First-principles data

Crystal	Space group	Case	Theory	Atomic volume [Å^3/atom]	lab value
Si5CSn4	R3m	at 3 GPa	PET-OMat-S (machine-learned potential)	23.0	-
tetragonal SrCaHf2O6	I-42m	-	MACE-MPA-0 (machine-learned potential)	13.5	-
rhombohedral SrCu	R-3m	-0.75% biaxial strain in the (0001) plane	PBEsol	29.3	-
rhombohedral NaScAg2Cl6	R3	at 6 GPa	HSE06	21.3	-
orthorhombic GeSiO4	Cmmm	-	PBEsol	8.6	-
hexagonal Y6FeBi2	P-62m	-	r2SCAN	28.5	-
monoclinic Cu2ZnSiS3Te	Cc	-	PET-OMat-S (machine-learned potential)	20.4	-
monoclinic C34H28N4	C2/m	-	BEEF-vdW	10.8	volume = 10.25 Å³/atom (296 K, diffraction)
hexagonal gallium(III) arsenide (GaAs)	P6_3/mmc	-	r²SCAN-L	19.3	GaAs (F-43m): volume = 22.59 Å³/atom (diffraction)
orthorhombic TaTiCo6	Pmm2	+2% biaxial strain in the (001) plane	PBEsol	11.7	-
tetragonal Hf5TaAg2	P-4m2	-1.2% uniaxial strain along [001]	PET-MAD-S 1.6 (machine-learned potential)	19.6	-
orthorhombic Ca2PdIrIn	Pmmn	Pmmn order with 100% unlike pairs	PBEsol	21.8	-
LiNbO3-type magnesium metatitanate	-	+0.75% uniaxial strain along [1-100]	rigid-ion Morse (force field)	10.3	unstrained MgTiO3 (R-3): volume = 10.25 Å³/atom (diffraction)
orthorhombic SNF3	Pnma	at 6 GPa	rev-vdW-DF2	11.9	-
Bi7PS12	Pm	-	SevenNet-0+D3(BJ) (machine-learned potential)	23.9	-
hexagonal Y3RuZn3Ge2	P-62m	-	r²SCAN+SOC	19.4	-
monoclinic C2As2O6S2	C2/c	at 6 GPa	HSE06+D3(BJ)	12.9	-
tetragonal La2Rh4CoAs3	P-4m2	-	r2SCAN	18.2	-
orthorhombic CaTi2O4	Cmcm	-	r2SCAN	10.8	volume = 10.87 Å³/atom (diffraction)
rhombohedral W2MoPt	R-3m	-	PBEsol	15.5	-
tetragonal Ta2V2Cr7WMo4	I-42m	-	SevenNet-l3i5 (machine-learned potential)	14.1	-
tetragonal Mn2Co4SiGe	P4/mmm	-	r2SCAN	11.2	-
hexagonal cadmium(II) sulfide (CdS)	P6_3mc	-	MACE-MPA-0 (machine-learned potential)	26.3	CdS (F-43m): volume = 24.81 Å³/atom (diffraction)
rhombohedral Ac2OH4	R-3m	-	TM	13.7	-
monoclinic methyl cyanide (C2H3N)	P2_1/c	at 6 GPa	PET-OMAD-S+D3(BJ) (machine-learned potential)	7.3	C2H3N (P21/c) at ambient pressure: volume = 9.72 Å³/atom (293 K, diffraction)
KAlSeS	P-1	P-1 order with 71% unlike pairs	PET-OMAD-S (machine-learned potential)	27.7	-
MgErIr4	F-43m	-	HSE12s	16.8	-
cubic HfFe4Zr	F-43m	-	HSE06	15.5	-
orthorhombic Hg2GeSiAs4	Fmm2	-	PBEsol	24.9	-
B2 PtAl	Pm-3m	-	EAM (force field)	15.4	-
CuAu-ordered CuGaS2	P-4m2	-	MS0	18.5	CuGaS2 (I-42d): volume = 18.72 Å³/atom (diffraction)
orthorhombic Zr2TiPt4Si4	Immm	-2.4% uniaxial strain along [010]	r2SCAN	15.9	-